{"formula": "SrHOBr", "sg": "P63mc", "xc": "PBEsol", "static dielectric constant ε0": 7.0}
{"formula": "Pb2O3 (lead sesquioxide)", "sg": "R-3", "xc": "r²SCAN", "remark": "doubtful: it relaxed to a cell whose proportions differ from the given one's by over 8%", "static dielectric constant ε0": 12.7, "experimental value": "Pb2O3 (P21/c): static permittivity = 15 (powder, 300 K, dielectric measurement)"}
{"formula": "CsLiZnSe2", "sg": "I-4m2", "xc": "r2SCAN+D3(BJ)", "static dielectric constant ε0": 8.9}
{"formula": "TiGe3C4", "sg": "P3m1", "xc": "PBEsol", "static dielectric constant ε0": 15.3}
{"formula": "indium aluminum gallium nitride InAl3Ga2N6", "sg": "Cm", "case": "+3% biaxial strain in (001), no Poisson relaxation", "xc": "r²SCAN", "static dielectric constant ε0": 10.5}
{"formula": "Hf2N2Se", "sg": "P-3m1", "xc": "PBEsol", "static dielectric constant ε0": 23.6}
{"formula": "Zn2Si2PAs3", "sg": "C2", "case": "+3% biaxial strain in (001), no Poisson relaxation", "xc": "PBEsol", "remark": "doubtful", "static dielectric constant ε0": 15.1}
{"formula": "barium zirconium tin oxide Ba2ZrSnO6", "sg": "Fm-3m", "case": "1.5 GPa", "xc": "r²SCAN", "static dielectric constant ε0": 23.4}
{"formula": "CdMgSSe", "sg": "P-4m2", "xc": "r²SCAN", "static dielectric constant ε0": 7.9}
{"formula": "Cu2Al2S3Te", "sg": "C2", "case": "+0.75% biaxial strain in the (100) plane", "xc": "PBEsol", "remark": "doubtful", "static dielectric constant ε0": 10.0}
{"formula": "cesium rubidium potassium sulfide CsRb2KS2", "sg": "P-4m2", "case": "uniaxially strained by +3.6% along [100], zero transverse strain", "xc": "PBEsol", "static dielectric constant ε0": 7.1}
{"formula": "PbCd2SeS2", "sg": "Cm", "xc": "r²SCAN", "static dielectric constant ε0": 10.8}
{"formula": "rubidium palladium hydride Rb2PdH6", "sg": "Fm-3m", "case": "3 GPa", "xc": "PBEsol", "static dielectric constant ε0": 5.2}
{"formula": "tetragonal scheelite lutetium niobate", "case": "+1% biaxial strain in (001), no Poisson relaxation", "xc": "PBEsol", "static dielectric constant ε0": 22.2, "experimental value": "unstrained LuNbO4 (C2/c): static permittivity = 17.4 (ceramic, microwave frequency (GHz))"}
{"formula": "sodium lithium silver iodide NaLi2AgI4", "sg": "I-42m", "case": "-4.5% uniaxial strain parallel to [110]", "xc": "PBEsol", "static dielectric constant ε0": 5.2}
{"formula": "Mg2BeHgZn2S6", "sg": "C2", "xc": "PBEsol", "static dielectric constant ε0": 9.3}
{"formula": "SrAlSiP3", "sg": "P21", "xc": "r²SCAN", "static dielectric constant ε0": 12.2}
{"formula": "beryllium zinc telluride BeZnTe2", "sg": "Pmn21", "case": "-2.4% uniaxial strain parallel to [001]", "xc": "r²SCAN", "static dielectric constant ε0": 9.4}
{"formula": "Ga3AlP2As2", "sg": "Fmm2", "xc": "PBEsol", "remark": "doubtful", "static dielectric constant ε0": 13.2}
{"formula": "CsRb5Au2Br4", "sg": "C2/m", "xc": "PBEsol", "static dielectric constant ε0": 5.8}
{"formula": "CsRbI2", "sg": "P4/mmm", "xc": "PBEsol", "static dielectric constant ε0": 8.0}
{"formula": "rubidium sodium rhodium iodide Rb2NaRhI6", "sg": "P-3m1", "xc": "r2SCAN+D3(BJ)", "static dielectric constant ε0": 7.6}
{"formula": "AgIn5S8", "sg": "P-42m", "xc": "PBEsol", "remark": "doubtful", "static dielectric constant ε0": 11.0}
{"formula": "MgAg2SiS4", "sg": "I-42m", "xc": "r²SCAN", "static dielectric constant ε0": 7.7}
{"formula": "TiSiO4 (titanium orthosilicate)", "sg": "F-43m", "xc": "PBEsol", "static dielectric constant ε0": 4.9, "experimental value": "Ti0.5Si0.5O2 (alloy): static permittivity = 23 (sol-gel film calcined at 600 C, 0.5 kHz to 13 MHz, approximate)"}
{"formula": "lithium magnesium bromide Li2MgBr4", "sg": "Cmmm", "xc": "r²SCAN", "static dielectric constant ε0": 9.8}
{"formula": "CsCaCl3", "sg": "P4/mbm", "xc": "PBEsol", "static dielectric constant ε0": 11.1}
{"formula": "YGaCO", "sg": "R-3m", "case": "-3% uniaxial strain parallel to [1-100]", "xc": "PBEsol", "static dielectric constant ε0": 20.1}
{"formula": "Lu2AlGaW2O12", "sg": "P-3", "xc": "r²SCAN", "static dielectric constant ε0": 15.2}
{"formula": "ScInSe2O6F2", "sg": "Pm", "xc": "r²SCAN", "static dielectric constant ε0": 8.8}
{"formula": "Ba5Sb4", "sg": "Cmce", "xc": "r²SCAN", "remark": "doubtful", "static dielectric constant ε0": 19.0}
{"formula": "sodium scandium sulfide NaScS2", "sg": "P-3m1", "xc": "PBEsol", "static dielectric constant ε0": 15.9}